Computed values

HSE03 run on wurtzite InP (P63mc), +2% biaxial strain in the (0001) plane finished: calculated band-gap energy = 1.23 eV; vs experiment: InP (P63mc): band gap 1.42 eV (nanostructure, 300 K, photoluminescence)